First-principles data

CuAlSiSe4 [I-4] was studied in HSE, where its Nv*K* for holes (HSE06) equals 4.4, its minimum effective mass of holes over all directions at the HSE06 level equals 0.63 m₀, its largest eigenvalue of the HSE06 hole effective mass tensor equals 8.60 m₀, its smallest HSE06 direct gap between the top two valence bands near the band edge equals 0.12 eV, its assured hole complexity factor calculated with the HSE06 hybrid functional equals 1.4 and its assured DOS mass md* for holes from HSE06 equals 1.12 m₀.

HoCuIn [P-62m] was studied in r²SCAN, where its heat of formation equals -0.5 eV per atom.

Within a hybrid's calculation of manganese's light (HSE06 ΔSCF on r2SCAN+U's structure, scaled to measurement), Ba2ZnTeO6 [R-3m] is found to have a Mn²⁺ photoluminescence (PL) energy of 1.706 eV.

Within r²SCAN, Fe2Be [I4/mcm] is found to have a mean E_vac for a set of vacancies of 1.81 eV.

Within r2SCAN+rVV10, ScPd8 [I4/mmm] is found to have an average volume per atom of 15 Å3/atom.

Within r²SCAN, orthorhombic copper germanium selenide is found to have a rigidity modulus of 29 GPa and a Young modulus of 76 GPa.

Within the study of adsorption in HSE06+D4 (starting from r2SCAN's structures), the (110) surface of kesterite Ag2ZnGeS4 [I-4] is found to have a CO adsorption energy (HSE06+D4) of -0.52 eV.

Within r2SCAN-L, Ba3Ag11 [Immm] is found to have an average volume per atom of 25 Å3/atom.

tetragonal spinel cadmium manganite was studied in r²SCAN, where its average volume per atom equals 12 Å3/atom.

Hydrogen at an interstitial site in Ag2HgGeTeS3 [Cm] was studied in a hydrogen-like model (on r2SCAN+rVV10's band mass) (remark: a hydrogen-like estimate), where its energy separation between the deepest defect level and the nearest band edge equals 0.01 eV and its donor ionisation energy (EC − ED) equals 0.01 eV.

Within r2SCAN+rVV10, orthorhombic lanthanum scandium oxide [Pnma] is found to have an electron density-of-states effective mass of 1.40 m₀, a DOS effective mass md* for holes of 4.00 m₀, a minimum interband spacing to the next-higher band over near-edge electron states of 0.24 eV, an electron effective mass in the lightest direction of 1.23 m₀, a maximum directional electron effective mass of 2.23 m₀ and an absolute CBM offset between spin channels of 0.00 eV.

Within r²SCAN, the (100) surface of Ni2SiO4 [Pnma] is found to have a r2SCAN-calculated fluorine adsorption energy ΔE_F of 0.386 eV.

A (01-15) slab of heterogenite (cobalt(III) oxyhydroxide) [R-3m] (treated as non-magnetic) was studied in r²SCAN, where its surface energy per unit area equals 1.3 J/m^2.

Ag3Sn2 [Pnma] was studied in r2SCAN+rVV10, where its theoretical density equals 8.96 g/cm³, its energy above the convex hull of competing phases equals 65 meV per atom, its cohesive energy equals 3.22 eV per atom and its N(EF) equals 0.35 per eV per atom.

A (10-10) slab of Nb2CP [P63/mmc] was studied in r²SCAN, where its surface energy per unit area equals 1.9 J/m^2.

The (100) surface of Ti5In2Sb [I4/mcm] was studied in the study of adsorption in HSE06+D4 (starting from r2SCAN's structures), where its ΔE_ads of H (HSE06-D4) equals -0.746 eV.

A (0001) slab of Ba3SrNb2O9 [P63/m] was studied in HSE06, as a correction to r2SCAN, where its ionization energy (HSE06) equals 4.28 eV and its depth of the HSE06 conduction band minimum below the vacuum level equals -1.03 eV.

Arsenic replacing selenium in W3MoSe8 [P-6m2] was studied in a hydrogen-like model (on r2SCAN+rVV10's band mass) (remark: a hydrogen-like estimate), where its acceptor CTL w.r.t. VBM equals 0.10 eV and its energy separation between the deepest defect level and the nearest band edge equals 0.10 eV.

Cu2MgSiTe4 [I-42m] was studied in GGA-PBEsol, where its rigidity modulus equals 21 GPa and its Young modulus equals 56 GPa.

Within r2SCAN+U+rVV10, nickel(II) perchlorate [R-3] (remark: the magnetic order is undecided) is found to have a largest site-resolved magnetic moment of 1.74 μB, a μ0M of 0.17 T and an energetic preference for ferromagnetism over the lowest-lying alternative ordering of 0.0 meV per magnetic atom.

Y2TlPb3 [Cmmm] was studied in r²SCAN, where its incompressibility equals 56 GPa.

The (321) surface of W3Al2C [P4132] was studied in r²SCAN, where its surface energy per unit area equals 2.4 J/m^2.

Within RPBE, a (010) slab of Dy5SiS5 [C2/m] is found to have a RPBE molecular adsorption energy of NH3 of -0.74 eV.

Within G0W0 with spin-orbit coupling, GeSi2Se6 [C2/c] is found to have a calculated band-gap energy of 2.5 eV.

Within r2SCAN+rVV10, the (113) surface of HfZr2O [Pnna] is found to have an E_vac − EF of 3.8 eV.

Within r²SCAN, MoCr47C48 [P-62m] is found to have a theoretical density of 6.55 g/cm³, an energy above the convex hull of competing phases of 93 meV per atom, a cohesive energy of 5.49 eV per atom and a N(EF) of 0.29 per eV per atom.

Within HSE, Ca2Mg2As2O [I4/mmm] is found to have an average volume per atom of 19 Å3/atom.

Within r²SCAN, a (001) slab of zirconium orthogermanate [I41/a] is found to have an energy of adsorption of H2O at a metal or metalloid ion site of -1.00 eV, an energy of adsorption of NH3 at a metal or metalloid ion site of -1.05 eV and a ΔΔE_ads(H2O − NH3) at a metal/metalloid ion site of 0.05 eV.

Within r²SCAN, Gd2ZrN3 [P-3m1] is found to have a rigidity modulus of 135 GPa and a Young modulus of 328 GPa.

Within r²SCAN, a (210) slab of zirconium oxide [Pca21] is found to have an E_vac − E_CBM (semilocal DFT) of 2.40 eV and an E_vac − E_VBM (semilocal DFT) of 6.79 eV. As measured, ZrO2 (phase not stated) has an electron affinity of 2.07 eV.

A (121) slab of ScHf4TaGe4 [P4/m] was studied in GGA-PBEsol, where its E_vac − EF equals 3.9 eV.

Within HSE, Cu2ZnGeTe2Se2 [C2] is found to have a calculated direct gap Eg^dir of 0.71 eV and a calculated E_gap with SO coupling of 0.57 eV.